PdIn in R-3m | DFT (PBEsol) | E_form: -0.4 eV per atom [expt.: PdIn (Pm-3m): formation enthalpy = -122.8 kJ/mol (powder, 320 K, liquid-tin solution calorimetry)]
LaBiAl2O6 in P4/mmm | LAK (remark: doubtful: it includes the strain energy of another functional's geometry) | E_form: -2.9 eV per atom
Bi2O2Se (bismuth oxyselenide) in I4/mmm | DFT (PBEsol) | E_form: -1.0 eV per atom [expt.: formation enthalpy = -437.7 kJ/mol (298 K, temperature dependence of measured decomposition pressure)]
Ag5Cl3I2 in Immm | PET-OMat-S (machine-learned potential) | E_form: -0.4 eV per atom
Hf3Ge3N8 in R3 | DFT (PBE) (remark: doubtful) | E_form: -0.6 eV per atom
ZnAu2PbSn2 in R3m | DFT (PBEsol) | E_form: -0.1 eV per atom
NaLiTaNbO6 in R3 | PW91 (remark: doubtful: it includes the strain energy of another functional's geometry) | E_form: -2.7 eV per atom
L12 Fe3Pd in Pm-3m, spins ferromagnetic | DFT (PBEsol) | E_form: 0.1 eV per atom